Computed values

Ag4 S2 Se1 Te3 in Cm was studied in r2SCAN, where its mean atomic volume equals 26 A^3/atom.
Within optPBE-vdW, Cl3 Cr1 F3 La1 in Fmm2 is found to have a mean atomic volume of 25 A^3/atom.
Co1 Pd1 Ti4 in P2/m was studied in MACE-MPA-0 (machine-learned potential), where its mean atomic volume equals 15 A^3/atom.
Within PBEsol, Sc2In2TeSe3 in R3m is found to have a mean atomic volume of 26 A^3/atom.
Within r2SCAN, NaLiBe2P2 in P-3m1 is found to have a mean atomic volume of 16 A^3/atom.
Within HSE06, SiS2 in Pna21 is found to have a mean atomic volume of 22 A^3/atom. When SiS2 (I-42d) is measured, the volume is 21.34 Å³/atom (diffraction).
Ca2LaIr in Pnma was studied in PBEsol, where its mean atomic volume equals 29 A^3/atom.
MgMoO4 in P4/nbm was studied in r2SCAN, where its mean atomic volume equals 11 A^3/atom. In experiments on MgMoO4 (C2/m), the volume is 13.23 Å³/atom (293 K, diffraction).
Ga1 Pd1 Ru2 Sc4 in R-3m was studied in PET-OMAD-S (machine-learned potential), where its mean atomic volume equals 17 A^3/atom.
Within PET-MAD-S 1.6 (machine-learned potential), PdSnTeSe3 in P21 is found to have a mean atomic volume of 27 A^3/atom.
B6 Yb1 in Pm-3m was studied in PET-OMat-S (machine-learned potential), where its mean atomic volume equals 10 A^3/atom.
S5 Sc6 Si1 in C2/m was studied in PBEsol, where its mean atomic volume equals 18 A^3/atom.
Fe2 Mg1 in P63/mmc was studied in r2SCAN+rVV10, where its mean atomic volume equals 14 A^3/atom.
Sc6AlN7 in C2/m was studied in r2SCAN, where its mean atomic volume equals 11 A^3/atom.
Within MACE-MPA-0 (machine-learned potential), Sn1 Te3 in P4/nmm is found to have a mean atomic volume of 33 A^3/atom.
Within PBEsol, Al2 Ga1 Ni9 in P4/mmm is found to have a mean atomic volume of 11 A^3/atom.
Sb2 Sn1 Te4 in C2/m was studied in rev-vdW-DF2, where its mean atomic volume equals 33 A^3/atom. As measured, Sb2 Sn1 Te4 (R-3m) has a volume of 31.94 Å³/atom (diffraction).
Within SevenNet-l3i5 (machine-learned potential), Cs1 H8 Pd2 Rb3 in P-4 is found to have a mean atomic volume of 23 A^3/atom.
Ge2 Ho1 Ni1 in Cmcm was studied in PET-OMat-S (machine-learned potential), where its mean atomic volume equals 18 A^3/atom.
Br2 K2 Na2 O1 in I4/mmm was studied in LDA, where its mean atomic volume equals 26 A^3/atom.
Within r2SCAN, Zr6Co6Li2Ni in Immm is found to have a mean atomic volume of 15 A^3/atom.
double perovskite Ca2AlTaO6 was studied in SevenNet-l3i5 (machine-learned potential), where its mean atomic volume equals 11 A^3/atom.
Within r2SCAN, Ag4 Sb1 Sn1 in P4/mmm is found to have a mean atomic volume of 20 A^3/atom.
RbKMg2Bi2 in P4mm was studied in r2SCAN, where its mean atomic volume equals 35 A^3/atom.